Formula  Symmetry  Functional  Volume [Å³ per atom]  lab value
LaTeO  No. 64  MACE-MPA-0 (machine-learned potential)  23.3  -
Rb2CuNiCl6  No. 164  MACE-MPA-0 (machine-learned potential)  26.3  -
TlMnF3  Pm-3m  MACE-MPA-0 (machine-learned potential)  16.2  -
α-tungsten monocarbide  -  MACE-MPA-0 (machine-learned potential)  10.2  volume 10.38 Å³/atom (300 K, diffraction)